Simulation summary

Ta2CN (P-6m2, no. 187), (11-20) surface plane, 4.5 Å thick layer | r²SCAN | surface energy σ: 3.1 J/m^2
In2GaAs2Sb (P-3m1, no. 164), (10-10) surface plane, 6.8 Å thick layer | r²SCAN (remark: doubtful) | DOS within ~0.2 eV of EF: 0.327 states/eV per atom
SnSb2Te4 (R-3m), V substituting for Sb, 1 in 8 | HSE06 | calculated largest eigenvalue gap in the neighborhood of the Fermi level: 0.433 eV | calculated electronic gap between occupied and empty levels: 0.000 eV | highest spin magnetic moment among all atomic sites: 2.715 μ_B
Fe3Pt2Ni (C2/m, no. 12), (100) surface plane, 12.8 Å thick layer | r²SCAN+rVV10 | net magnetization: 1.8 Bohr magnetons per atom
Ti6CSb (R-3), Bi substituting for Sb, 1 in 4 | PBEsol | DOS within ~0.4 eV of EF: 0.861 states/eV per atom
Ti3CuGa3 (C2/m, no. 12) | LDA | DOS within ~0.4 eV of EF: 0.757 states/eV per atom
Th5Pb4 (P63/mcm, no. 193), bismuth-on-lead substitution (BiPb) (8-fold site), 1/16 substitution | r²SCAN | substitution energy: -0.5 eV
La2AgAu3Sn4 (P-4m2, no. 115), neutral lanthanum vacancy (VLa), pure-element reservoirs, 30-atom supercell | r²SCAN | defect formation energy: 3.8 eV
MoRu2Si (P4/mmm), (110) surface, 6.0 Å film | r²SCAN | surface energy σ: 2.6 J/m^2
Zn7Ga3 (P-1), neutral Zn-on-Ga antisite (10-fold site), 30-atom cell, Ga-rich | PBEsol | defect formation energy: -0.1 eV
MgInBi (Pnma, no. 62), neutral bismuth-on-indium antisite defect (BiIn), 24-atom supercell | HSE06 | DOS within ~0.4 eV of EF: 0.279 states/eV per atom
Ca2GeTe3 (Immm, no. 71) | MACE-MPA-0 (machine-learned potential) | modulus of rigidity (Hill average): 25.71 GPa | Young's modulus (Voigt–Reuss–Hill average): 63.99 GPa | Hill-averaged Poisson ratio: 0.244 | aggregate compressional wave velocity VP: 3.997 km/s | transverse elastic wave velocity in the polycrystal: 2.325 km/s | θD from the mean sound velocity: 244.0 K
AlSBr (C2/m, no. 12), neutral sulfur-on-bromine antisite defect (SBr), 36-atom supercell | r²SCAN+D3(BJ) | avg. 1NN radial relaxation around the defect (+ outward, − inward): -0.034 Å | largest host-atom relaxation distance: 1.241 Å
La3Fe2B2N3 (I4/mmm, no. 139) | r²SCAN | DOS within ~0.2 eV of EF: 0.297 states/eV per atom | spin polarization ratio near the Fermi energy: -5.32 % | highest spin magnetic moment among all atomic sites: 2.141 μ_B
NbW3Se8 (Imm2), Fe substituting for W (site 1 of 2), 1 in 6 | r²SCAN+rVV10 | unit-cell edge length a: 3.320 Å | unit-cell edge length b: 26.18 Å | unit-cell parameter c: 5.746 Å | average of the 6 shortest interatomic distances from the doping site: 2.451 Å | relative change in volume per atom: -0.799 %
ordered Sb2Se0.5Te2.5 (Imm2, no. 44), (100) surface plane, 8.7 Å thick layer | r²SCAN+D4 | E_vac − EF: 4.2 eV
3R-CaGe2 (R-3m, no. 166), (11-20) surface plane, 3.9 Å thick layer | r²SCAN | calculated electronic band gap: 0.0 eV
La2PdNiSb2 (P-6m2, no. 187), (11-20) surface plane, 4.5 Å thick layer | r²SCAN | ionisation energy: 4.0 eV
CsRb3Na2As2 (P3m1) | HSEsol (remark: doubtful: it includes the strain energy of another functional's geometry) | ΔH_mix relative to Rb2NaAs (P63/mmc) and Cs2NaAs (P63/mmc): 2.906 meV/atom
ordered Ga0.4Al0.6N (I4/mmm, no. 139), (110) surface plane, 8.2 Å thick layer | WC | calculated smallest valence-to-conduction band gap at the same k-point: 1.977 eV [observed: Ga0.4Al0.6N (alloy, wurtzite, P63mc): band gap = 4.72 eV (film, 295 K, optical transmission)]
Mn2Fe2CoPd2Ni (Fmmm, no. 69) | PBEsol | bulk modulus K: 154 GPa
SnGeTe3 (P-31m, no. 162), two-dimensional (2D) nanosheet, 3 layers thick | r²SCAN+rVV10 | DOS within ~0.2 eV of EF: 0.342 states/eV per atom
CaHOAt (C2/m, no. 12) | PET-MAD-S 1.6 (machine-learned potential) | mean atomic volume: 23 Å^3/atom
Pb5S3Se2 (C2/m), (100) surface, 12.2 Å film | r²SCAN | ionisation energy: 5.1 eV